First-principles data

- indium sodium oxide (InNaO) (P4222): MACE-MPA-0 (machine-learned potential) (remark: without LO-TO splitting) highest phonon wavenumber at q = 0 (without LO–TO splitting) 405 cm^-1
- 1T-NiTe2 (P-3m1), +2% biaxial strain in the (0001) plane: LDA (remark: without LO-TO splitting) highest phonon wavenumber at q = 0 (without LO–TO splitting) 216 cm^-1
- lanthanum yttrium nitride (LaY4N5) (R-3m), +2% (0001) biaxial strain, out-of-plane dimension fixed: PET-MAD-S 1.6 (machine-learned potential) (remark: without LO-TO splitting) highest phonon wavenumber at q = 0 (without LO–TO splitting) 527 cm^-1
- TiO2 (titanium(IV) oxide) (P42/nmc), at the lattice parameters of HfO2: GGA-PBEsol (remark: without LO-TO splitting) highest phonon wavenumber at q = 0 (without LO–TO splitting) 577 cm^-1; vs experiment: unstrained TiO2 (rutile, P42/mnm): highest zone-centre phonon = 826 cm⁻¹ (Raman)
- cerium zirconium sulfide (Ce2ZrS6) (P-3m1): GGA-PBEsol (remark: without LO-TO splitting) highest phonon wavenumber at q = 0 (without LO–TO splitting) 293 cm^-1
- B2 AuZn (Pm-3m): SevenNet-0 (machine-learned potential) (remark: without LO-TO splitting) highest phonon wavenumber at q = 0 (without LO–TO splitting) 104 cm^-1
- Ba2SeS (P4/mmm): MACE-MPA-0+D3(BJ) (machine-learned potential) (remark: without LO-TO splitting) highest phonon wavenumber at q = 0 (without LO–TO splitting) 149 cm^-1
- LiNbCl6 (lithium hexachloroniobate) (R-3): SevenNet-l3i5 (machine-learned potential) (remark: without LO-TO splitting) highest phonon wavenumber at q = 0 (without LO–TO splitting) 350 cm^-1